{"formula": "rock-salt barium oxide", "sg": "#225", "experiment": "bulk modulus = 75.4 GPa", "xc": "PET-OMAD-S (machine-learned potential)", "B0 [GPa]": 73}
{"formula": "Al1 Co1 Hf1 Rh1", "sg": "#99", "xc": "MACE-MPA-0 (machine-learned potential)", "B0 [GPa]": 182}
{"formula": "2H delafossite CuYO2", "xc": "PET-OMAD-S (machine-learned potential)", "B0 [GPa]": 124}
{"formula": "zinc-blende gallium nitride", "sg": "#216", "experiment": "GaN (hexagonal, P63mc): bulk modulus = 210 GPa (Voigt average of measured single-crystal stiffnesses)", "xc": "PBEsol", "B0 [GPa]": 188}
{"formula": "Pb4SeS3", "sg": "Pm-3m", "xc": "PBEsol", "B0 [GPa]": 58}
{"formula": "w-boron nitride", "experiment": "bulk modulus = 390 GPa (wurtzite, angle-dispersive XRD)", "xc": "PBEsol", "B0 [GPa]": 385}
{"formula": "alpha-tantalum", "experiment": "bulk modulus = 193 GPa", "xc": "PBE", "B0 [GPa]": 197}
{"formula": "YAuPb", "sg": "F-43m", "xc": "PET-OMAD-S (machine-learned potential)", "B0 [GPa]": 75}
{"formula": "cubic magnesium germanide", "experiment": "bulk modulus = 54.6 GPa (single crystal, from measured single-crystal elastic constants)", "xc": "PET-OMAD-S (machine-learned potential)", "B0 [GPa]": 49}
{"formula": "ordered Ta0.5Nb0.5P", "sg": "#7", "xc": "PBEsol", "B0 [GPa]": 212}
{"formula": "full-Heusler ScAu2Al", "xc": "PET-OMAD-S (machine-learned potential)", "B0 [GPa]": 118}
{"formula": "Mg1 O4 Sr3", "sg": "#221", "xc": "SevenNet-l3i5+D3(BJ) (machine-learned potential)", "B0 [GPa]": 94}
{"formula": "wurtzite gallium antimonide", "sg": "#186", "experiment": "GaSb (zincblende, F-43m): bulk modulus = 56.3 GPa", "xc": "PBEsol", "B0 [GPa]": 51}
{"formula": "Al4AsP3", "sg": "P-43m", "xc": "GFN1-xTB (tight binding)", "B0 [GPa]": 70}
{"formula": "α-tin", "sg": "#227", "experiment": "bulk modulus = 43 GPa (diamond cubic (alpha))", "xc": "PBEsol", "B0 [GPa]": 41}
{"formula": "tetragonal yttrium dicarbide", "xc": "PBEsol", "B0 [GPa]": 124}
{"formula": "beta-magnesium silicide", "case": "uniaxially strained by +1% along [111]", "experiment": "unstrained Mg2Si (Fm-3m): bulk modulus = 55 GPa", "xc": "PBEsol", "B0 [GPa]": 55}
{"formula": "ordered Mg2Si0.5Ge0.5", "sg": "#123", "xc": "PET-OMAD-S (machine-learned potential)", "B0 [GPa]": 51}
{"formula": "H4 Li1 Ni3", "sg": "#221", "xc": "PBEsol", "B0 [GPa]": 173}
{"formula": "Ag1 Pd1 Sn2", "sg": "#164", "xc": "r2SCAN", "B0 [GPa]": 85}
{"formula": "TaNiSi", "sg": "F-43m", "xc": "PBEsol", "B0 [GPa]": 203}
{"formula": "L12 TaIr3", "sg": "Pm-3m", "xc": "PBEsol", "B0 [GPa]": 359}
{"formula": "Mg2 O3 Zn1", "sg": "#139", "case": "+1.5% biaxial strain parallel to (001)", "xc": "PBEsol", "B0 [GPa]": 154}
{"formula": "antifluorite magnesium stannide", "sg": "#225", "case": "at p = 1.5 GPa", "experiment": "Mg2Sn (Fm-3m) at ambient pressure: bulk modulus = 41 GPa", "xc": "PBEsol", "B0 [GPa]": 50}
{"formula": "rock-salt cesium chloride", "experiment": "CsCl (Pm-3m): bulk modulus = 17.4 GPa (shock wave)", "xc": "LDA", "B0 [GPa]": 20}
{"formula": "chalcopyrite silver aluminum telluride", "xc": "PBEsol", "B0 [GPa]": 50}
{"formula": "LiIrGa2", "sg": "Fm-3m", "xc": "PBEsol", "B0 [GPa]": 140}
{"formula": "zinc-blende CdTe", "sg": "F-43m", "case": "+1.6% uniaxial strain along [110]", "experiment": "unstrained CdTe (cubic, F-43m): bulk modulus = 42.4 GPa (298 K)", "xc": "PBEsol", "B0 [GPa]": 40}
{"formula": "rock-salt silver bromide", "sg": "#225", "experiment": "bulk modulus = 40.7 GPa (298 K, adiabatic)", "xc": "PBEsol", "B0 [GPa]": 52}
{"formula": "gallium arsenide", "case": "at p = 8 GPa", "experiment": "GaAs (F-43m) at ambient pressure: bulk modulus = 76.9 GPa", "xc": "PET-OMAD-S (machine-learned potential)", "B0 [GPa]": 101}
{"formula": "perovskite-type ScRh3B", "xc": "PBEsol", "B0 [GPa]": 219}
{"formula": "AuCu3-type LaPd3", "xc": "PET-OMAD-S (machine-learned potential)", "B0 [GPa]": 235}